formula; symmetry; case; theory; remark; magnetic moment [μB per atom]; measured
Sr2Rh2Fe; Immm; -; DFT-LDA; not the ground state; 0.7; -
FeCo3Pt; P2_1/m; -1.5% biaxial strain in the (001) plane; HSE06 hybrid DFT; -; 1.9; -
Mn2Ir5Rh5; Pmmm; -; r2SCAN meta-GGA; -; 0.4; -
GdY3Al4O12; Pm; on the lattice of GdY3Sc4O12; HSE06 hybrid DFT; -; 0.3; -
PuSb; Fm-3m; +2.25% biaxial strain in the (001) plane, other dimensions held; HSE06 hybrid DFT; -; 2.5; unstrained PuSb (Fm-3m): saturation moment per atom 0.34 μB (single crystal, 5 K, SQUID magnetization)
TiVAl; I4mm; -; PBEsol+SOC; -; 0.2; -
Sc2IrCo; P4/mmm; -; BLYP; -; 0.1; -
post-perovskite CaRhO3; -; -; GGA-PBEsol; -; 0.2; -